DFT results

MgSe2 [Pnnm] | r2SCAN+rVV10 | cell volume per atom 22.8 A^3/atom
In₄As₂PSb [I4̄], (001) biaxial strain, ε = -1% | PBEsol (remark: without LO-TO splitting) | highest-frequency Γ mode without LO–TO splitting 298 1/cm
Bi₂InTeSe₃Cl [Cm] | PBEsol (remark: doubtful) | mean electronic dielectric constant ε∞ 13.93 | static refractive index n(0) averaged over directions 3.732
chalcopyrite ZnGeP2 [I-42d], +2.4% biaxial strain in the (001) plane | PBEsol | E_strain 8.305 meV per atom | average of the two in-plane principal stresses (tension taken as positive) 2.940 GPa
3R-copper indium oxide, uniaxial strain ∥ [112̄0]: -0.75% | HISS | cell volume per atom 13.4 A^3/atom; vs lab value: unstrained CuInO2 (R-3m): volume 13.60 Å³/atom (diffraction)
NiCu3In2 [P-3m1] | r2SCAN (remark: without LO-TO splitting) | highest-frequency Γ mode without LO–TO splitting 198 1/cm
BaAg₂NbS₄ [I222] | MACE-MPA-0 (machine-learned potential) (remark: doubtful: it relaxed to a cell whose proportions differ from the given one's by over 8%) | E_f -0.88 eV/atom
PtAg [Pm3̄m] | AM05 | electronic DOS in a window of about ±0.2 eV centered on the Fermi energy 1.192 states/eV per atom | average band velocity magnitude at EF 3.211 10⁵ m/s
Ba₂Pt [R3̄m] | PET-OMAD-S (machine-learned potential) (remark: without LO-TO splitting) | highest-frequency Γ mode without LO–TO splitting 96 1/cm
GaPSe₄ [P4̄2c], at 1 GPa | r2SCAN+D3(BJ) (remark: without LO-TO splitting) | highest-frequency Γ mode without LO–TO splitting 451 1/cm
Ca₂Ag₃Au₃Ga₄ [Imm2] | rVV10 | electronic DOS in a window of about ±0.4 eV centered on the Fermi energy 0.352 states/eV per atom
BaZn₃In [I4mm] | r2SCAN | E_f -0.27 eV/atom
GaAlB₂N₄ [Pm], (010) biaxial strain, ε = -1.5% | r2SCAN | E_strain 8.462 meV per atom | average of the two in-plane principal stresses (tension taken as positive) -10.76 GPa
Sc₃AsS₂Se₄ [Cm] | HSE03 | calculated direct band gap 1.499 eV
zinc metavanadate (ZnV₂O₆) [Amm2], (001) biaxial strain, ε = -1% | EV93 | mean electronic dielectric constant ε∞ 3.958 | static refractive index n(0) averaged over directions 1.989
wurtzite beryllium monoxide, uniaxial strain ∥ [11̄00]: -1% | r2SCAN | ε(0) 6.9; vs lab value: unstrained BeO (P63mc): static permittivity 6.8 (99.5% BeO ceramic)
SrLa₂Se₃ [P3̄m1] | PBEsol | c33 92.15 GPa | c44 53.41 GPa | direction-averaged Drude plasma frequency 3.099 eV | ωp (basal plane) 3.544 eV | Drude plasma energy ħω_p along the c axis 1.923 eV | bulk resistivity × MFP, directional mean 26.31 10⁻¹⁶ Ω m²
TaTiMo₄ [P3̄m1] | PET-OMat-S (machine-learned potential) | cell volume per atom 16.2 A^3/atom
GaAl6Sb7 [R3m] | GW (G0W0 from PBE) | calculated band gap Eg 1.36 eV
half-Heusler NaMgP | M08-HX | calculated band gap Eg 4.05 eV
PdIn₂ [Fm3̄m] | PBEsol | compression modulus 91 GPa
Ba₂Au₂Sn [Immm] | r2SCAN+SOC | electronic DOS in a window of about ±0.2 eV centered on the Fermi energy 0.281 states/eV per atom
MgLaAg2Zn2 [P-3m1] | r2SCAN+D3(BJ) | electronic DOS in a window of about ±0.2 eV centered on the Fermi energy 0.635 states/eV per atom
Ta₂ZnAl [I4/mmm] | SCAN | E_f -0.17 eV/atom